{"formula": "LaTaO4", "sg": "Cmc21, #36", "case": "+3.6% biaxial strain in the (001) plane", "xc": "DFT (PBEsol)", "longest Ta–neighbour distance in the first coordination sphere [Å]": 2.049, "strain along the (001) plane normal [%]": -2.943}
{"formula": "PdNiCu4Ga4", "sg": "P4mm, #99", "xc": "DFT (PBEsol)", "ΔHf [eV/atom]": -0.16}
{"formula": "MgSnCSe", "sg": "R3m, #160", "case": "-0.8% uniaxial strain along [11-20]", "xc": "DFT (PBEsol)", "energy relative to the unstrained structure [meV per atom]": 0.283, "axial stress under uniaxial loading (tensile positive) [GPa]": -0.532}
{"formula": "Sr2GeCrO6", "sg": "P-3m1, #164", "xc": "DFT (PBEsol)", "remark": "without LO-TO splitting", "top zone-centre optical mode [cm^-1]": 666}
{"formula": "WMoCo6", "sg": "P-6m2, #187", "xc": "SevenNet-0 (machine-learned potential)", "ΔHf [eV/atom]": -0.14}
{"formula": "PdCuSnBi", "sg": "Pmm2", "xc": "PET-OMat-S (machine-learned potential)", "lowest ω_opt(Γ) (< 0 if imaginary) [cm^-1]": 39.20}
{"formula": "ZrGeO4", "sg": "P-4m2, #115", "xc": "rigid-ion Morse (force field)", "remark": "without LO-TO splitting", "top zone-centre optical mode [cm^-1]": 1000, "observed": "ZrGeO4 (I41/a): highest zone-centre phonon 802 cm⁻¹ (powder, Raman spectroscopy)"}
{"formula": "Zr3Cu", "sg": "Pm-3m", "case": "-0.5% uniaxial strain along [111]", "xc": "MEAM (force field)", "volume per atom [Å³ per atom]": 20.1}
{"formula": "Ge2Sc4Se3Te5", "sg": "R3m, #160", "xc": "optB88-vdW", "volume per atom [Å³ per atom]": 29.7}
{"formula": "CoZnO2", "sg": "P3m1, #156", "xc": "DFT (PBE)", "remark": "doubtful", "DOS within ~0.4 eV of EF [states/eV per atom]": 0.464, "spin polarization P close to the Fermi level [%]": -66.51}
{"formula": "chalcopyrite CuInSe2", "sg": "I-42d, #122", "case": "+1.5% uniaxial strain along [110]", "xc": "DFT (PBE)", "a-axis length [Å]": 5.918, "unit cell dimension c [Å]": 11.70, "theoretical density [g/cm3]": 5.451, "avg. NN distance rNN [Å]": 2.502, "distance from selenium to the closest atom in its first coordination shell [Å]": 2.450, "longest Se–neighbour distance in the first coordination sphere [Å]": 2.666, "observed": "unstrained CuInSe2 (chalcopyrite, I-42d): a = 5.789, c = 11.612 Å (298 K), density 5.77 g/cm³"}
{"formula": "TaNbSe8", "sg": "P422, #89", "xc": "DFT (PBE)", "B0 [GPa]": 48}
{"formula": "BaSrZrTiO6", "sg": "F-43m, #216", "xc": "MACE-MPA-0 (machine-learned potential)", "VRH shear modulus G [GPa]": 76.42, "Hill Young's modulus EH [GPa]": 197.4, "c11 [GPa]": 285.4, "c12 [GPa]": 94.09, "c44 [GPa]": 65.73}
{"formula": "MnO", "sg": "R-3m, #166", "xc": "SCAN", "calculated electronic band gap [eV]": 1.74, "observed": "MnO (Fm-3m): band gap 3.6 eV"}
{"formula": "BN", "sg": "P63/mmc, #194", "case": "+1% biaxial strain in the (0001) plane, other dimensions held", "xc": "non-SCC DFTB+LJ (tight binding)", "calculated minimum vertical band gap [eV]": 3.450, "observed": "BN (hexagonal layered, P63/mmc): smallest direct gap 6.36 eV (film, 300 K, photocurrent excitation spectroscopy)"}
{"formula": "trigonal Te", "sg": "P3121, #152", "xc": "LAK", "remark": "doubtful: it relaxed to a cell whose proportions differ from the given one's by over 8%", "c33 [GPa]": 47.14, "c44 [GPa]": 12.79, "Voigt-Reuss-Hill Poisson ratio ν_VRH": 0.286, "polycrystalline longitudinal elastic wave velocity vl [km s⁻¹]": 2.138, "polycrystalline transverse sound velocity [km s⁻¹]": 1.171, "ΘD (elastic) [K]": 111.7, "observed": "C33 72.2 GPa (trigonal, single crystal), C44 31.3 GPa (single crystal, 295 K, sound velocity), Poisson's ratio 0.33 (hexagonal), longitudinal speed of sound 2610 m/s (hexagonal, 293 K), transverse speed of sound 1.41 km/s (polycrystal, 98% dense, ultrasonic pulse-echo), Debye temperature 153 K (trigonal)"}